Na2Si2Se5 (Cmcm), neutral V_Si (site 1 of 2), relative to the pure elements, supercell of 36 atoms | PET-OMat-S (machine-learned potential) | formation energy 2.9 eV
Pb2SnTiO6 (P4mm), neutral Li interstitial, 30-atom cell, from the pure elements | PBE (remark: doubtful: it includes the strain energy of another functional's geometry) | formation energy 0.4 eV
PtNiSi2 (Pmn21), Pd substituting for Ni, 1 in 8 | PBE | density of states within about 0.4 eV of the Fermi level 0.298 states/eV per atom
HfZrS3Se (P3m1) | PBE+D3(BJ) | lattice constant a 3.647 Å | lattice constant c 11.62 Å
TiSnSe4 (P2/m), Sb substituting for Sn, 1 in 4 | PBE+D3(BJ) | substitution energy 0.3 eV
rock-salt LaTe | r2SCAN | formation energy -1.8 eV per atom; vs lab value: formation enthalpy = -1.447 eV/atom (298 K, Knudsen effusion mass spectrometry)
Fe6PtNi (Fm-3m), neutral V_Pt, supercell of 32 atoms | r2SCAN | density of states within about 0.4 eV of the Fermi level 0.902 states/eV per atom | spin polarisation near the Fermi level -70.96 % | net spin moment of the cell 73.53 μB | largest spin moment on one atom 2.989 μB
AgCu2Al3 (C2), (1 0 0) surface plane, 4.5 Å thin film | PET-OMat-S (machine-learned potential) | surface energy 0.6 J/m²
TiNbCN (R3m), Cl_C, 25% Cl substitution | PBE | density of states within about 0.4 eV of the Fermi level 0.436 states/eV per atom
AlB2P3 (Cmc2_1), Hg_Al, 1 in every 12 substituted | AM05 (remark: doubtful) | net spin moment of the cell 0.249 μB | largest spin moment on one atom 0.024 μB
Sn3SiGe4 (P-43m) | revPBE | density of states within about 0.4 eV of the Fermi level 0.066 states/eV per atom | energy of mixing from SiGe and SnGe in the F-43m structure 32.10 meV/atom
CrMnTe2 (P-3m1), (11-20) surface plane, 4.2 Å thin film | PET-OMat-S (machine-learned potential) | surface energy 0.2 J/m²
Hf3ZrO8 (Amm2), Nb substituting for Hf (site 1 of 2), 1 in 6 | PBE | calculated widest gap near the Fermi level 3.305 eV | calculated gap between filled and empty levels 0.000 eV
Cu, thin (001)-oriented layer, with a thickness of about 11 Å | PBE | work function 4.5 eV
InAlO3 (C2/m), (1 0 0) surface plane, 12.8 Å thin film | PBEsol+D3(BJ) | electron affinity 4.4 eV
Sn3Ge5S3Se5 (Pm), sheet, 1 layer | LDA (remark: doubtful: it includes the strain energy of another functional's geometry) | formation energy -0.3 eV per atom
TiSiC2 (P3m1), (11-20) surface plane, 4.8 Å thin film | WC | work function 4.0 eV
YNbO4 (P2/c), (0 0 1) surface plane, 10.6 Å thin film | HSE06@PBE | calculated band gap 5.5 eV; vs lab value: bulk YNbO4 (monoclinic fergusonite, C2/c): band gap = 4.55 eV (powder, UV-vis diffuse reflectance)
Ta5W3 (Im-3m) | PET-OMat-S (machine-learned potential) | formation energy -0.1 eV per atom
LiSc2Pt (Fm-3m) | LDA (remark: doubtful: it includes the strain energy of another functional's geometry) | formation energy -0.7 eV per atom
Ti2CN (R-3m) | LDA | lattice constant a 2.985 Å | lattice constant c 29.26 Å
Sc2GaPO7 (Cm) | PBE (remark: doubtful: it includes the strain energy of another functional's geometry) | formation energy -2.7 eV per atom
Cr2S3 (R-3), neutral V_Cr (site 3 of 3), supercell of 30 atoms | PBE (remark: doubtful: the moment doesn't fit the electron count, so bands are partly filled on this k-mesh) | net spin moment of the cell 1.706 μB | largest spin moment on one atom 2.830 μB
CoPtSi2 (Pmn2_1), Ag_Pt, 1 in every 8 substituted | PBE | density of states within about 0.4 eV of the Fermi level 0.268 states/eV per atom